Calculated properties

BiMg₂Se₃F in C2/m by r²SCAN+rVV10 → computed minimum direct energy gap 1.50 eV
LaWO₅ in P1̄ by r²SCAN+rVV10 → ΔHf -2.76 eV per atom
AgInPo₂ in I4̄2d by r²SCAN+rVV10 → net magnetization 0.00 μB per atom
Al2O3 in I4/m by DD-r²SCANH → excess of the smallest direct bandgap over the fundamental bandgap at the DD-r2SCANH level 0.05 eV
γ-CsPbI3 in Pnma by r²SCAN+rVV10 → average volume per atom 46.7 Å³/atom [expt.: volume = 44.39 Å³/atom (293 K, diffraction)]
YReFe₂B₂ in R3̄m by r²SCAN → largest local moment 2.27 μB, spontaneous magnetization 0.71 T, abs((N_↑ − N_↓)/(N_↑ + N_↓)) at EF 52 %, magnetic energy difference ΔE = E_other − EFM (lowest-energy other order) 12 meV per magnetic atom
LiZn2ScS4 in P3m1, compare: mixture by RPBE against the same mixture relaxed again → RPBE energy relative to the mixture of competing phases 28 meV per atom
W₃Sn₂ in P2₁/m by r²SCAN → average volume per atom 20.8 Å³/atom
Li4Mn3Ga2Te9 in C2, (100) surface by r²SCAN → electron work function 5.43 eV
C₃HBN in P3̄m1 by r²SCAN+rVV10 → ΔHf -0.51 eV per atom
Ag₃CuTeS in P2₁/m by HSE06+D3 → net magnetization 0.00 μB per atom
Ag₃ZrNbS₅ in Cm by r²SCAN+rVV10 → net magnetization 0.00 μB per atom
Rb3NbTe4 in I-43m, (310) surface by r²SCAN+rVV10 (remark: perhaps lowered by a distortion) → surface formation energy 0.32 J/m²
MgFe3Ni3P4 in P-6m2 by r²SCAN → largest local moment 2.14 μB, spontaneous magnetization 0.00 T, abs((N_↑ − N_↓)/(N_↑ + N_↓)) at EF 0.00 %, magnetic energy difference ΔE = E_other − EFM (lowest-energy other order) -34 meV per magnetic atom
PdB3 in P-1 by r²SCAN → ΔHf -0.05 eV per atom
Mn₂Ru₂Al in I4/mmm by r²SCAN → largest local moment 3.52 μB, spontaneous magnetization 0.00 T, abs((N_↑ − N_↓)/(N_↑ + N_↓)) at EF 0.00 %, magnetic energy difference ΔE = E_other − EFM (lowest-energy other order) -222.2 meV per magnetic atom
Al₂VBO₆ in Pnma by r²SCAN+U → ρ_calc 4.03 g cm⁻³, E_hull (compound itself excluded from the hull) 10 meV per atom
Cr₆Ga₃CN₂ in P6₃22 by r²SCAN (remark: the magnetic order is undecided) → net magnetization 0.00 μB per atom
La₃Th₉Sb₁₃Te₃(101̄1) slab in R3 by r²SCAN+rVV10 (remark: may be polar) → surface formation energy 1.03 J/m²
CoNi8Si2 in Immm by r²SCAN → average volume per atom 10.8 Å³/atom
Cs₄Cu₄MgCoScF₂₄ in P2/m by r²SCAN+U → average volume per atom 15.7 Å³/atom
CoNbF₆ in R3̄ by r²SCANh → energy gap at the r²SCANh level 1.70 eV, difference between the direct and fundamental band gaps (r2SCANh) 0.14 eV
CoNiPd2 in P4/mmm by r²SCAN → largest local moment 2.18 μB, spontaneous magnetization 0.80 T, abs((N_↑ − N_↓)/(N_↑ + N_↓)) at EF 79 %, magnetic energy difference ΔE = E_other − EFM (lowest-energy other order) 37 meV per magnetic atom
BaTaAg in P3̄m1 by r²SCAN → ΔHf -0.11 eV per atom
RhGe4 in P3121 by r²SCAN with the coupling to phonons → electronic heat capacity coefficient γel (r2SCAN functional) 5.82 mJ/(mol K²)
Cr₅C₂Se in Cmmm by r²SCAN → ΔHf 0.03 eV per atom
Sr₂Fe₃O₆Te in I4̄2m by r²SCAN → average volume per atom 20.3 Å³/atom
CoPd₃S in R3̄c by PBEsol → net magnetization 0.32 μB per atom
Fr₂RbScF₆ in Fm3̄m by r²SCAN → bulk modulus K 35 GPa
Mo₃N₄ in P2₁/c by r²SCAN → largest local moment 0.81 μB, spontaneous magnetization 0.00 T, abs((N_↑ − N_↓)/(N_↑ + N_↓)) at EF 0.00 %, magnetic energy difference ΔE = E_other − EFM (lowest-energy other order) -66 meV per magnetic atom
AgGaSiO₅ in P1 by r²SCAN → ρ_calc 4.29 g cm⁻³, E_hull (compound itself excluded from the hull) 58 meV per atom, crystal binding energy relative to isolated atoms 4.86 eV per atom, electronic DOS g(EF) 0.09 per eV per atom
Sr₂CrOsO₆ in P2₁/m by r²SCAN+U → ρ_calc 7.15 g cm⁻³, E_hull (compound itself excluded from the hull) 28 meV per atom